Calculated properties

With rVV10, we obtain for the tin platinum sulfide Sn2PtS6 [P-3m1, no. 164] an elastic constant C13 of 21.10 GPa, an elastic constant C33 of 32.88 GPa, an elastic constant C44 of 12.09 GPa and a Poisson's ratio (Hill average) of 0.259.

With HSE06, we obtain for the Ca-Ag compound Ca3Ag [P-6m2, no. 187] a bulk modulus of 20 GPa.

Calculations on the titanium tantalum phosphide TiTaP [Pmmn, no. 59] with r²SCAN yield a density of states within about 0.2 eV of the Fermi level of 0.495 states/eV per atom.

With HSE06, we obtain for the barium radium palladium oxide Ba3RaPd2O6 [C2, no. 5] (remark: doubtful) a hole mass (harmonic mean over directions) of 1.649 m_e.

With PBEsol, we obtain for AuCoPd2As2 [P-4m2] a net moment of 0.22 μB per atom.

Calculations on SrAgPO4 [Cmcm, no. 63] with r2SCAN+D4 yield a static permittivity of 10.3.

With HSE06, we obtain for the scandium gallium aluminum nitride Sc2GaAlN4 [P4/mmm, no. 123] (at 2.5 GPa) a lattice constant a of 3.057 Å, a lattice constant c of 8.677 Å, a density of 4.968 g/cm³, a mean distance to the nearest neighbour of 2.130 Å, a shortest distance from N to its first shell of neighbours of 2.099 Å and a longest distance from N to its first shell of neighbours of 2.239 Å.

Calculations on Cs2TeO4 [I4/mmm] with PBEsol yield a static permittivity of 19.8.

Calculations on the titanium tantalum antimonide Ti2TaSb [P4/mmm, no. 123] with MACE-MPA-0 (machine-learned potential) (remark: without LO-TO splitting) yield a top optical phonon of 181 cm⁻¹.

With PBEsol, we obtain for MgLu2Ag [Fm-3m] (remark: without LO-TO splitting) a top optical phonon of 236 cm⁻¹.

With r2SCAN+rVV10, we obtain for Zn6Te5S [Cm, no. 8] (remark: doubtful: it includes the strain energy of another functional's geometry) an energy of mixing from ZnTe and ZnS in the R-3m structure of 15.13 meV/atom.

Calculations on alpha-Bi2SeO5 [Aem2] (+4.5% biaxial strain in the (001) plane, other dimensions held) with AK13 yield a theoretical band gap of 3.91 eV.

Calculations on the Mg-Au-Zn compound MgAuZn2 [I4/mmm, no. 139] with PBEsol (remark: without LO-TO splitting) yield a top optical phonon of 267 cm⁻¹.

Calculations on the Ru-Al compound RuAl2 [Fddd, no. 70] (biaxial ε∥ = +1%, (100) plane) with HSE06 yield a volume of 13.8 Å³ per atom.

Calculations on Si3C [P-3m1, no. 164] (uniaxially strained by +3% along [11-20], zero transverse strain) with r²SCAN yield a lowest optical phonon at the zone centre (negative if imaginary) of 95.76 cm⁻¹.

With r²SCAN, we obtain for beta-BeO (uniaxial [001] strain of +1%) an energy relative to the unstrained cell of 0.854 meV/atom and a uniaxial stress, positive in tension of 4.180 GPa.

Calculations on the Sr-Ti-Pt-Ga compound SrTiPt2Ga [I-4m2, no. 119] (biaxial ε∥ = -0.5%, (001) plane) with HISS (remark: without LO-TO splitting) yield a top optical phonon of 244 cm⁻¹.

Calculations on ZrRuNiAl [F-43m] with PET-OMat-S (machine-learned potential) yield a bulk modulus of 167 GPa.

Calculations on the rhodium gold germanide Rh2AuGe [P4/mmm, no. 123] with LDA yield a density of states within about 0.2 eV of the Fermi level of 0.733 states/eV per atom and a mean Fermi velocity of 2.938 10⁵ m/s.

Calculations on Cd2Zn2SeTe3 [Pmm2, no. 25] with MS2 (remark: doubtful: it includes the strain energy of another functional's geometry) yield an energy of formation of -0.43 eV per atom.

With WC, we obtain for the tantalum ruthenium silicide TaRu5Si4 [P4/mmm, no. 123] (at 4 GPa) a density of states within about 0.2 eV of the Fermi level of 0.362 states/eV per atom.

With MACE-MPA-0 (machine-learned potential), we obtain for zinc-blende CdTe [F-43m] (remark: without LO-TO splitting) a top optical phonon of 124 cm⁻¹. In the lab, CdTe (F-43m) shows a highest zone-centre phonon of 141 cm⁻¹ (Raman scattering).

Calculations on the Ta-W-Ti compound Ta2W4Ti [R-3m, no. 166] with HSE06 (remark: doubtful: it includes the strain energy of another functional's geometry) yield an energy of formation of -0.02 eV per atom.

Calculations on the La-Pt-In compound LaPtIn3 [I4mm, no. 107] (biaxial ε∥ = -2%, (001) plane) with PBEsol yield a volume of 23.8 Å³ per atom.